{"formula": "chrome carbide (Cr3C2)", "sg": "Pnma", "xc": "RPBE", "elastic stiffness coefficient c33 [GPa]": 469, "elastic stiffness coefficient c44 [GPa]": 226, "elastic stiffness coefficient c66 [GPa]": 230}
{"formula": "α-WB", "sg": "I41/amd", "xc": "revPBE+D3", "elastic stiffness coefficient c33 [GPa]": 634, "elastic stiffness coefficient c44 [GPa]": 254, "elastic stiffness coefficient c66 [GPa]": 287}
{"formula": "rocksalt rubidium fluoride", "xc": "r2SCAN meta-GGA", "elastic stiffness coefficient c33 [GPa]": 64.4, "elastic stiffness coefficient c44 [GPa]": 9.6, "elastic stiffness coefficient c66 [GPa]": 9.6, "measured": "C44 = 9.1 GPa (rock salt, single crystal)"}
{"formula": "B1 barium selenide", "xc": "r2SCANh", "elastic stiffness coefficient c33 [GPa]": 88.9, "elastic stiffness coefficient c44 [GPa]": 16.7, "elastic stiffness coefficient c66 [GPa]": 16.7}
{"formula": "fcc strontium", "xc": "HSE06+D3", "elastic stiffness coefficient c33 [GPa]": 14.9, "elastic stiffness coefficient c44 [GPa]": 10.7, "elastic stiffness coefficient c66 [GPa]": 10.7, "measured": "C44 = 9.9 GPa (from measured phonon spectra)"}
{"formula": "rhodochrosite (MnCO3)", "sg": "R-3c", "xc": "r2SCAN meta-GGA", "elastic stiffness coefficient c33 [GPa]": 126, "elastic stiffness coefficient c44 [GPa]": 42.2, "elastic stiffness coefficient c66 [GPa]": 61.5, "measured": "C33 = 133 GPa (Brillouin scattering), C44 = 44.5 GPa (Brillouin scattering), C66 = 66 GPa (Brillouin scattering)"}
{"formula": "R-phase bismuth ferrite", "xc": "vdW-DF2", "elastic stiffness coefficient c33 [GPa]": 112, "elastic stiffness coefficient c44 [GPa]": 21.6, "elastic stiffness coefficient c66 [GPa]": 40.2, "measured": "C44 = 40 GPa (by acoustic pump-probe spectroscopy, on a single crystal)"}
{"formula": "cubic potassium tantalate", "xc": "revPBE+D3", "elastic stiffness coefficient c33 [GPa]": 430, "elastic stiffness coefficient c44 [GPa]": 99.5, "elastic stiffness coefficient c66 [GPa]": 99.5, "measured": "C44 = 99 GPa (cubic perovskite, single crystal, Brillouin scattering)"}
{"formula": "magnesium aluminate spinel", "sg": "Fd-3m", "xc": "vdW-DF3-opt2", "elastic stiffness coefficient c33 [GPa]": 266, "elastic stiffness coefficient c44 [GPa]": 144, "elastic stiffness coefficient c66 [GPa]": 144, "measured": "C44 = 158.6 GPa (spinel, single crystal)"}
{"formula": "gallium arsenide (GaAs)", "xc": "PBE0", "elastic stiffness coefficient c33 [GPa]": 119, "elastic stiffness coefficient c44 [GPa]": 60.9, "elastic stiffness coefficient c66 [GPa]": 60.9, "measured": "C44 = 59.4 GPa (at room temperature, on a single crystal)"}
{"formula": "Th3P4-type hafnium(IV) nitride", "xc": "r2SCAN+D3", "elastic stiffness coefficient c33 [GPa]": 431, "elastic stiffness coefficient c44 [GPa]": 118, "elastic stiffness coefficient c66 [GPa]": 118}
{"formula": "chromium(III) oxychloride (CrOCl)", "sg": "Pmmn", "xc": "rev-vdW-DF2", "elastic stiffness coefficient c33 [GPa]": 29.8, "elastic stiffness coefficient c44 [GPa]": 12.9, "elastic stiffness coefficient c66 [GPa]": 43.8}